{"formula": "Rb3K3Ag2O2", "sg": "P-4m2", "xc": "DFT (PBE)", "lattice constant a [Å]": 5.544, "lattice constant c [Å]": 11.06, "density [g/cm³]": 3.037, "mean distance to the nearest neighbour [Å]": 2.975}
{"formula": "GeSi6C6Sn", "sg": "R3m", "case": "+1% uniaxial strain along [11-20]", "xc": "DFT (PBE)", "lattice constant a [Å]": 3.228, "lattice constant c [Å]": 57.93, "density [g/cm³]": 4.091, "mean distance to the nearest neighbour [Å]": 1.944, "shortest distance from Si to its first shell of neighbours [Å]": 1.845, "longest distance from Si to its first shell of neighbours [Å]": 1.969}
{"formula": "LaRuSi", "sg": "P4/nmm", "xc": "DFT (PBEsol)", "lattice constant a [Å]": 4.210, "lattice constant c [Å]": 7.029, "density [g/cm³]": 7.147, "mean distance to the nearest neighbour [Å]": 2.634, "shortest distance from Ru to its first shell of neighbours [Å]": 2.415, "longest distance from Ru to its first shell of neighbours [Å]": 2.415, "expt.": "a = 4.211, c = 7.078 Å (diffraction)"}
{"formula": "layered perovskite Li2SrTa2O7", "sg": "I4/mmm", "case": "uniaxial strain ε = +1.5% along [001]", "xc": "DFT (PBE)", "lattice constant a [Å]": 3.970, "lattice constant c [Å]": 18.77, "density [g/cm³]": 6.462, "mean distance to the nearest neighbour [Å]": 2.055, "shortest distance from O to its first shell of neighbours [Å]": 1.900, "longest distance from O to its first shell of neighbours [Å]": 2.129, "expt.": "unstrained Li2SrTa2O7 (I4/mmm): a = 3.95, c = 18.2 Å (diffraction)"}
{"formula": "ScSnSe2I", "sg": "I-4m2", "case": "+3% uniaxial strain along [001]", "xc": "DFT (PBE)", "lattice constant a [Å]": 4.453, "lattice constant c [Å]": 17.46, "density [g/cm³]": 4.303, "mean distance to the nearest neighbour [Å]": 2.799, "shortest distance from Sc to its first shell of neighbours [Å]": 2.623, "longest distance from Sc to its first shell of neighbours [Å]": 2.623}
{"formula": "FeB-type TiSi", "sg": "Pnma", "case": "+0.75% uniaxial strain along [001]", "xc": "DFT (PBE)", "lattice constant a [Å]": 6.520, "lattice constant b [Å]": 3.642, "lattice constant c [Å]": 5.045, "density [g/cm³]": 4.212, "mean distance to the nearest neighbour [Å]": 2.494, "shortest distance from Si to its first shell of neighbours [Å]": 2.408, "expt.": "TiSi (Pnma): a = 6.55, b = 3.64, c = 4.99 Å (published cell of synthetic TiSi, on the paper's own axes); unstrained TiSi (orthorhombic, Pnma): density 4.34 g/cm³ (printed as specific gravity)"}
{"formula": "MnAl", "sg": "P4/mmm", "xc": "DFT (PBEsol)", "lattice constant a [Å]": 2.739, "lattice constant c [Å]": 3.417, "density [g/cm³]": 5.308, "mean distance to the nearest neighbour [Å]": 2.582, "expt.": "a = 2.77, c = 3.54 Å (τ, tetragonally distorted CsCl type); MnAl (τ (L1_0), P4/mmm): density 5.2 g/cm³"}
{"formula": "Na3Cu5O4", "sg": "Cm", "xc": "DFT (PBEsol)", "lattice constant a [Å]": 5.727, "lattice constant b [Å]": 6.043, "lattice constant c [Å]": 9.524, "density [g/cm³]": 4.559, "mean distance to the nearest neighbour [Å]": 1.940, "β of the conventional cell [°]": 95.14}
{"formula": "Mn4CdO8", "sg": "R-3m", "xc": "PBE+U", "lattice constant a [Å]": 5.995, "lattice constant c [Å]": 16.62}
{"formula": "HgZnS2", "sg": "P3m1", "xc": "DFT (PBE)", "lattice constant a [Å]": 4.021, "lattice constant c [Å]": 6.690, "density [g/cm³]": 5.850, "mean distance to the nearest neighbour [Å]": 2.419}
{"formula": "VMoN2", "sg": "P-6m2", "case": "under biaxial strain of -1.5% in the (0001) plane", "xc": "DFT (PBEsol)", "lattice constant a [Å]": 2.738, "lattice constant c [Å]": 11.00, "density [g/cm³]": 8.132, "mean distance to the nearest neighbour [Å]": 2.077, "shortest distance from N to its first shell of neighbours [Å]": 2.036, "longest distance from N to its first shell of neighbours [Å]": 2.154}
{"formula": "1T-TiS2", "sg": "P-3m1", "case": "+1% biaxial strain in the (0001) plane", "xc": "r2SCAN+rVV10", "lattice constant a [Å]": 3.446, "lattice constant c [Å]": 5.698, "density [g/cm³]": 3.173, "mean distance to the nearest neighbour [Å]": 2.428, "shortest distance from S to its first shell of neighbours [Å]": 2.428, "longest distance from S to its first shell of neighbours [Å]": 2.428, "expt.": "unstrained TiS2 (P-3m1): a = 3.4 Å (powder X-ray diffraction); unstrained TiS2 (hexagonal, P-3m1): density 3.22 g/cm³"}